With r2SCAN0, we obtain for O2Si (#198) a calculated least direct gap of 8.67 eV, a density of 2.22 g/cm³ and an energy above competing phases of 8 meV/atom. When O2Si (P42/mnm) is measured, the optical gap is 8.75 eV (single crystal, 290 K, optical absorption threshold). When O2Si (hexagonal quartz-like) is measured, the density is 2.65 g/cm³.
With r2SCAN meta-GGA, we obtain for La2Co4Al intermetallic (#187) a density of 7.15 g/cm³, a cohesive energy of 4.37 eV/atom and a states at Fermi level of 0.69 per eV per atom.
Calculations on Al9Cu4F2O22Sb3 (#2) (nonmagnetic calculation) with r2SCAN+rVV10 yield a density of 5.21 g/cm³ and a cohesive energy of 5.52 eV/atom.
With r2SCAN meta-GGA, we obtain for BaI2 (Fm-3m) a density of 4.51 g/cm³, an energy above competing phases of 10 meV/atom and a cohesive energy of 3.60 eV/atom. Measurements on BaI2 (Pnma) find a cohesive energy of 237 kcal/mol. Measurements on BaI2 (orthorhombic, Pnma) find a density of 5.15 g/cm³ (298 K).
Calculations on AlNS2Ti (#156) with r2SCAN+rVV10 yield an energy of formation of -1.5 eV/atom.
Calculations on MnCo2Ga3Ge2 (manganese cobalt gallium germanide) (#166) with r2SCAN meta-GGA (remark: the magnetic order is undecided) yield a largest atomic moment of 3.22 μB, a magnetisation of 0.00 T, a size of the spin polarisation at Fermi level of 0.00 % and a lead of parallel spins over the best other order of -2 meV per magnetic atom.
Calculations on CaMn2As2 (calcium manganese arsenide) (#164) with r2SCAN meta-GGA yield a net moment of 0.0 μB/atom.
Calculations on Gd2RuO5 (P21/c) with r2SCAN meta-GGA (remark: the magnetic order is undecided) yield a largest atomic moment of 6.84 μB, a magnetisation of 0.24 T, a size of the spin polarisation at Fermi level of 100 % and a lead of parallel spins over the best other order of -4 meV per magnetic atom.
Calculations on SrLaFe3O7 (P21) with r2SCAN+U yield an energy of formation of -2.4 eV/atom.
With r2SCAN meta-GGA, we obtain for ordered Ba0.375Sr1.625AlRuO6 (#160) a net moment of 0.0 μB/atom.
With r2SCAN+rVV10, we obtain for Zn2MnWS6 (zinc manganese tungsten sulfide) (#1) a volume of 19 Å³/atom.
Calculations on ordered Cs1.5Rb0.5PbSn0.5Si0.5 (#9) (start: r²SCAN) with GW (G0W0 from r2SCAN) yield a calculated band gap of 1.6 eV.